First-principles data

formula	space group	method	remark	result	experiment
SrCl2	Pnma	HSE06	-	calculated minimum vertical gap between the valence and conduction bands 6.80 eV	SrCl2 (Fm-3m): band gap = 7.5 eV
MnMoN2	Pbcm	r²SCAN	-	calculated minimum vertical gap between the valence and conduction bands 0.66 eV	-
Ca2SbH	Cmcm	HSE06	-	calculated minimum vertical gap between the valence and conduction bands 1.90 eV; calculated Eg (with SOC) 1.45 eV; crystal density 3.49 g cm⁻³; decomposition energy (negative if stable) 24 meV per atom	-
Li2ZnSe2	P2/m	HSE06	-	calculated minimum vertical gap between the valence and conduction bands 2.86 eV	-
CdSiN2	I-42d	HSE06	-	calculated minimum vertical gap between the valence and conduction bands 3.59 eV	-
RbNaSc2O4	P2/m	HSE06	-	calculated minimum vertical gap between the valence and conduction bands 5.27 eV	-
La3BiO4Br4	Pmm2	HSE06	-	calculated minimum vertical gap between the valence and conduction bands 4.65 eV	-
InAsO4·H2O	P-1	HSE06	-	calculated minimum vertical gap between the valence and conduction bands 4.48 eV	-
karrooite (MgTi2O5)	Cmcm	r²SCAN	-	calculated minimum vertical gap between the valence and conduction bands 3.30 eV	band gap = 3.4 eV (pseudobrookite)
LiAlCl4	Pc	HSE06	-	calculated minimum vertical gap between the valence and conduction bands 7.26 eV	-
LaOCl	R-3m	HSE06	-	calculated minimum vertical gap between the valence and conduction bands 5.50 eV	-
NaAlSiO4	I-4	HSE06	-	calculated minimum vertical gap between the valence and conduction bands 6.71 eV; crystal density 2.51 g cm⁻³; decomposition energy (negative if stable) 7 meV per atom	NaAlSiO4 (nepheline, hexagonal, P63): density = 2.62 g/cm³ (294 K)
CsGeVO4	P3m1	r2SCAN+rVV10	-	calculated minimum vertical gap between the valence and conduction bands 2.85 eV	-
BaBeB2O5	C2	HSE06	-	calculated minimum vertical gap between the valence and conduction bands 7.16 eV	-
CaMg2GaN3	Cm	HSE06	-	calculated minimum vertical gap between the valence and conduction bands 2.41 eV	-
TlOH	P2_1	r2SCAN+rVV10	-	calculated minimum vertical gap between the valence and conduction bands 2.55 eV	-
Tl3VO4	I-43m	HSE06	-	calculated minimum vertical gap between the valence and conduction bands 3.43 eV	-
KC2N2	Immm	HSE06+D3	-	calculated minimum vertical gap between the valence and conduction bands 1.45 eV; crystal density 2.17 g cm⁻³; decomposition energy (negative if stable) 28 meV per atom	-
CrOCl	Pmmn	r2SCAN+U+rVV10	-	calculated minimum vertical gap between the valence and conduction bands 2.04 eV	band gap = 2.8 eV (bulk)
CsMoO3(IO3)	Pna2_1	HSE06	-	calculated minimum vertical gap between the valence and conduction bands 3.80 eV	band gap = 3.1 eV (approximate)
6R-PbI2	R-3m	HSE06	-	calculated minimum vertical gap between the valence and conduction bands 3.16 eV	PbI2 (P-3m1): band gap = 2.55 eV (a direct gap, at about 4 K, from the exciton series)
NiSe6Br2	P-1	HSE06	-	calculated minimum vertical gap between the valence and conduction bands 1.78 eV	-
Sr2NbO3N	Immm	HSE06	-	calculated minimum vertical gap between the valence and conduction bands 1.20 eV; crystal density 5.37 g cm⁻³; decomposition energy (negative if stable) 49 meV per atom	-
KCaBi	P4/nmm	HSE06	-	calculated minimum vertical gap between the valence and conduction bands 1.64 eV	-
Ga3Al2SbAs4	Cm	HSE06	-	calculated minimum vertical gap between the valence and conduction bands 1.58 eV; calculated Eg (with SOC) 1.49 eV	-
delafossite CuAlO2	R-3m	r2SCAN+rVV10	-	calculated minimum vertical gap between the valence and conduction bands 2.81 eV	-
LiCdBSe3	P2_1	HSE06	-	calculated minimum vertical gap between the valence and conduction bands 3.18 eV	-
Ba2TeO5	C2/c	HSE06	-	calculated minimum vertical gap between the valence and conduction bands 4.34 eV	-
Na2BaSnS4	I-42m	HSE06	-	calculated minimum vertical gap between the valence and conduction bands 3.65 eV	Na2BaSnS4 (tetragonal, I-42d): band gap = 3.27 eV (single crystal)
ErGeNbO6	P312	HSE06	4f levels left out	calculated minimum vertical gap between the valence and conduction bands 4.81 eV	-
K2InBrCl2	Immm	HSE06	-	calculated minimum vertical gap between the valence and conduction bands 3.57 eV	-
TiO(OH)2	Amm2	r2SCAN+D4	-	calculated minimum vertical gap between the valence and conduction bands 3.20 eV	-